Calculated properties

Compound, Symmetry, System, Method, Result, expt.
Hf3ZrTi5, P-62m, -, LDA, net magnetization 0.0 Bohr magnetons per atom, -
Mg2Be2As2Te, "R-3m, rhombohedral", interstitial H (H_{i}), "the study of a defect (r2SCAN, against HSE06's band edges)", E_f(defect) at E_F = (E_V + E_C)/2 for the most favorable chemical potentials 1.54 eV, -
Fe3Pt, "Pm-3n, cubic", (100) surface, r2SCAN, surface energy σ 2.2 J/m2, -
Rb3Sc3PoSe5, "Cm, monoclinic", -, HSE06, calculated band gap 2.1 eV, -
NiHf(BO3)2, "C2/c, monoclinic", neutral O-site vacancy (VO), r2SCAN+U, ΔM_tot per vacancy 0.00 μ_B, -
Hf7N, P63/mmc, -, r2SCAN, mass per unit volume 13.26 g/cm^3; E_hull (compound itself excluded from the hull) 45 meV per atom; energy of cohesion 6.65 eV atom⁻¹; total density of states (TDOS) at E_F 0.72 per eV per atom, -
Ba4SrH4(CN2)3, "P4/mbm, tetragonal", "gap: HSE06, wavelength: 589, thickness: 500", r2SCAN with independent particles and HSE06's gap, spread in the absorption edge across light polarizations 0.11 eV; linear absorption coefficient at a wavelength of 589 nm 0.00 per μm; theoretical maximum solar cell efficiency for a film 500 nm thick 0.3 %; electronic contribution to the relative permittivity at the independent-particle level 3.62; Abbe value 23.9, -
YSnSb4Te4, "R-3m, rhombohedral", (0001) surface, r2SCAN, surface energy σ 0.0 J/m2, -
ZrAg6Al2, "I4/mmm, tetragonal", (109) surface, PBEsol, surface energy σ 1.2 J/m2, -
HgSb2O6, "P-31m, trigonal", -, HSEsol, calculated direct gap E_g^dir 3.07 eV; calculated band gap with SOC 2.15 eV; mass per unit volume 7.72 g/cm^3; E_hull (compound itself excluded from the hull) -17 meV per atom, -
Li2MgSiTe4, "I-4, tetragonal", -, "derived from HSE06, and from the study of doping limits (r2SCAN, against HSE06's band edges)", energy difference between the n-type and p-type doping limits 0.71 eV, -
LiMg2Pd, Fm-3m, -, r2SCAN, mass per unit volume 4.01 g/cm^3; E_hull (compound itself excluded from the hull) -26 meV per atom; energy of cohesion 2.73 eV atom⁻¹; total density of states (TDOS) at E_F 0.37 per eV per atom, -
HgPb3, "Pm-3m, cubic", -, r2SCAN, net magnetization 0.0 Bohr magnetons per atom, -
Ga2Al5IrO12, "P-1, triclinic", -, "HSE06 with spin-orbit coupling where it matters, over all directions", average electron effective mass 0.38 m_0, -
NiCuSb2, "Pnnm, orthorhombic", "(120) surface, treated as non-magnetic", r2SCAN, electron work function 4.5 eV, -
Eu2Pd6Si, "R-3m, rhombohedral", -, r2SCAN, calculated band gap 0.0 eV, -
Rb2Ir2PtGe3, Pmmn, -, r2SCAN, atomic volume 26 Å3/atom, -
MnAlAs2, "P3m1, trigonal", -, r2SCAN, mass per unit volume 4.61 g/cm^3; energy of cohesion 3.47 eV atom⁻¹; total density of states (TDOS) at E_F 0.247 per eV per atom, -
ReSbSiO8, "C2221, orthorhombic", -, r2SCAN+rVV10, calculated band gap 2.9 eV, -
RbLiBa2Th4CO3F12, "Cmmm, orthorhombic", -, r2SCAN+rVV10, mass per unit volume 7.21 g/cm^3; E_hull (compound itself excluded from the hull) -10 meV per atom; energy of cohesion 6.33 eV atom⁻¹, -
Y5Rh2Te2, "Cmce, orthorhombic", -, r2SCAN+rVV10, E_form -1.1 eV atom⁻¹, -
Y2OsRh, Fm-3m, (211) surface, r2SCAN, surface energy σ 1.8 J/m2, -
MoFeSn, F-43m, -, r2SCAN, E_form 0.2 eV atom⁻¹, -
Ba2GaVN4, "Cmc21, orthorhombic", -, r2SCAN, mass per unit volume 5.61 g/cm^3; E_hull (compound itself excluded from the hull) 48 meV per atom; energy of cohesion 4.93 eV atom⁻¹, -
RuSbS, "P21, monoclinic", -, r2SCAN+rVV10, E_form -0.5 eV atom⁻¹, -
La4NiAu3Pb4, "P-43m, cubic", -, r2SCAN, net magnetization 0.0 Bohr magnetons per atom, -
L12 ZrPt3, "Pm-3m, cubic", -, r2SCAN, atomic volume 16 Å3/atom, volume = 15.88 Å³/atom (diffraction)
Ag2SiTe3, Cmc21, interstitial H, "r2SCAN, against HSE06's band edges", depth of the donor charge transition level from the CBM 0.94 eV; acceptor level above the VBM 0.31 eV; deepest defect level measured from the nearest band edge 0.31 eV; formation energy of interstitial H⁺ with the Fermi level at the valence band maximum 1.05 eV, -
Na3Pr2YO6, Fddd, -, r2SCAN+rVV10, mass per unit volume 5.00 g/cm^3; E_hull (compound itself excluded from the hull) 7 meV per atom, -
Ca6RuO8, "Fm-3m, cubic", -, r2SCAN, E_form -2.8 eV atom⁻¹, -
2H delafossite YCuO2, -, -, r2SCAN, atomic volume 15 Å3/atom, -
Sc2HfN3, "Immm, orthorhombic", -, r2SCAN, bulk modulus 236 GPa, -